rVV10 run on Ge2V2Te5 (P-3m1, trigonal), P-3m1 configuration, 0% heteroatomic pairs finished: atomic volume = 27 Å³/atom
PET-OMAD-S (machine-learned potential) run on SrHfO3 (P4mm, tetragonal) finished: atomic volume = 14 Å³/atom
DFT (LDA) run on rutile NbO2 finished: atomic volume = 11 Å³/atom [experiment: NbO2 (I41/a): volume = 11.59 Å³/atom (diffraction)]
DFT-PBE run on TiSiO4 (F-43m, cubic) finished: atomic volume = 21 Å³/atom
MS2 run on GaAlAsSb (Pmm2, orthorhombic) finished: atomic volume = 26 Å³/atom
DFT-r2SCAN run on Ta (Im-3m, cubic) finished: atomic volume = 18 Å³/atom [experiment: volume = 18.06 Å³/atom (diffraction)]
revTPSS run on TaNi3GeSi3 (Pm, monoclinic), +1.5% (001) biaxial strain finished: atomic volume = 13 Å³/atom
DFT-PBE run on Au4N3Br3 (C2, monoclinic) finished: atomic volume = 21 Å³/atom